Calculated properties

AgPd (P3m1, no. 156) by AM05 -> atomic volume 16 Å3/atom
Ti3VSi8 (C222, no. 21), +2% biaxial strain in the (001) plane, other dimensions held by LDA -> density of states N(E) averaged over approximately EF ± 0.4 eV 0.357 states/eV per atom
HfTiZr2O8 (Immm) by r2SCAN -> harmonic average of the effective mass of holes over crystal directions 1.981 m_0
Ni5Ge3 (C2/c, no. 15), -1% uniaxial strain along [001] by PBEsol -> atomic volume 12 Å3/atom
PdNi (R-3m, no. 166), +2% biaxial strain in the (0001) plane, other dimensions held by WC -> density of states N(E) averaged over approximately EF ± 0.2 eV 1.625 states/eV per atom, ⟨vF⟩ 2.806 10⁵ m/s, degree of spin polarisation around EF -79.95 %, largest single-site spin moment (m_max) 0.831 Bohr magnetons, E_strained − E_unstrained 16.48 meV per atom, ⟨σ∥⟩ (tension positive) 9.206 GPa
LiFeNbO4 (Imma, no. 74), spins alternating (110) planes by PBE -> density of states N(E) averaged over approximately EF ± 0.4 eV 0.396 states/eV per atom, largest single-site spin moment (m_max) 3.565 Bohr magnetons, total energy with respect to the ferromagnetically initialised solution 52.65 meV per Fe atom
HfNbCN (P4/mmm) by PET-OMat-S (machine-learned potential) -> frequency of the lowest Γ-point optical mode (negative values denote imaginary frequencies) 171.0 cm-1
WZ indium arsenide by LDA (remark: doubtful) -> Hill shear modulus 25.58 GPa, Hill Young's modulus EH 67.18 GPa, c11 95.96 GPa, c12 48.90 GPa, c13 33.65 GPa, c33 115.5 GPa [experimental value: InAs (F-43m): shear modulus 28 GPa, Young's modulus 76 GPa (polycrystal)]
Pd2Ag3 (P4/mmm, no. 123) by EAM (force field) -> atomic volume 16 Å3/atom
cubic sodium magnesium fluoride by PET-MAD-S 1.6 (machine-learned potential) -> Hill shear modulus 48.57 GPa, Hill Young's modulus EH 121.2 GPa, total-energy difference E − E_Pnma 52.57 meV per atom, polycrystalline Poisson's ratio ν (Hill average) 0.248, longitudinal sound velocity vl (polycrystalline) 7.005 km/s, transverse acoustic velocity vT in polycrystalline form 4.056 km/s [experimental value: NaMgF3 (Pnma): shear modulus 46.7 GPa (single crystal, Brillouin spectroscopy)]
ordered Cd0.5Hg0.5S0.5Se0.5 (R3m, no. 160), +2.4% uniaxial strain along [0001], other dimensions held by HSEsol -> computed smallest direct gap 0.603 eV
lithium manganese phosphate (Pnma, no. 62), +1.5% uniaxial strain along [001] by PBEsol (remark: not the ground state) -> computed E_gap 2.0 eV
MoSi2-type AlAu2 (I4/mmm), on the lattice of MnAu2 by revPBE (remark: without LO-TO splitting) -> highest-frequency Γ mode without LO–TO splitting 185 cm-1
YAl3N4 (P-43m, no. 215) by PBEsol -> E_f -1.3 eV atom⁻¹
Ti2Ni2AlSb (R3m, no. 160) by LDA -> harmonic average of the effective mass of holes over crystal directions 0.817 m_0
MnNbSe4 (P-6m2) by rev-vdW-DF2 -> magnetic moment per atom 0.4 μB/atom
HoFe2Ga3 (Cmcm) by PBE -> lattice constant a 9.347 angstrom, cell parameter along the b axis 8.027 angstrom, lattice constant c 5.197 angstrom
Mg3CuO4 (Pm-3m, no. 221) by CHGNet 0.3.0 (machine-learned potential) -> Hill shear modulus 65.86 GPa, Hill Young's modulus EH 171.4 GPa, c11 208.5 GPa, c12 111.2 GPa, c44 80.68 GPa, polycrystalline Poisson's ratio ν (Hill average) 0.301
MnBi (P63/mmc), at 4.5 GPa by PBEsol -> atomic volume 20 Å3/atom [experimental value: MnBi (P63/mmc) at ambient pressure: volume 24.50 Å³/atom (diffraction)]
Cd5ZnSSe5 (Cm, no. 8), +1.2% uniaxial strain along [010] by r2SCAN -> lattice constant a 22.13 angstrom, cell parameter along the b axis 4.295 angstrom, lattice constant c 7.330 angstrom, density 5.341 g cm⁻³, mean nearest-neighbour distance 2.554 angstrom, minimum first-shell coordination distance d_min of Zn 2.454 angstrom
NaCl-type sodium bromide, at 4.5 GPa by PBEsol -> harmonic average of the effective mass of holes over crystal directions 0.821 m_0
CrNbS4, sheet by PBE -> density of states N(E) averaged over approximately EF ± 0.4 eV 0.372 states/eV per atom, largest single-site spin moment (m_max) 2.285 Bohr magnetons
Hf3Zr2C4N (Cm), -3% biaxial strain in the (100) plane by PET-OMat-S (machine-learned potential) -> atomic volume 12 Å3/atom
VFeNi6 (Cmmm, no. 65) by SevenNet-0 (machine-learned potential) -> E_f -0.1 eV atom⁻¹
Gd2Mn17C3 (R-3m) by PBE+U -> magnetic moment per atom 0.8 μB/atom
TiVGe2 (Pmmm, no. 47) by PET-MAD-S 1.6 (machine-learned potential) -> frequency of the lowest Γ-point optical mode (negative values denote imaginary frequencies) -37.00 cm-1
ReSSe (P-6m2, no. 187) by PBE+D3(BJ) -> density of states N(E) averaged over approximately EF ± 0.2 eV 0.873 states/eV per atom
Co3NiSi4 (R3, no. 146), +3% uniaxial strain along [1-100] by SevenNet-0 (machine-learned potential) -> atomic volume 11 Å3/atom
Y4As2Te3 (P-43m, no. 215) by PET-MAD-S 1.6 (machine-learned potential) (remark: without LO-TO splitting) -> highest-frequency Γ mode without LO–TO splitting 193 cm-1
BaYbPI (R3m, no. 160) by PBE (remark: 4f levels left out) -> computed smallest direct gap 1.513 eV
K2MgMnF6 (C2/m, no. 12) by PBE (remark: without LO-TO splitting) -> highest-frequency Γ mode without LO–TO splitting 424 cm-1
ordered Mg0.5Zn0.5S0.5Se0.5 (P3m1, no. 156) by PBEsol -> density 3.708 g cm⁻³, mean nearest-neighbour distance 2.409 angstrom, lattice constant a 3.984 angstrom, lattice constant c 13.08 angstrom, average Mg-site bond length (4 nearest neighbors) 2.481 angstrom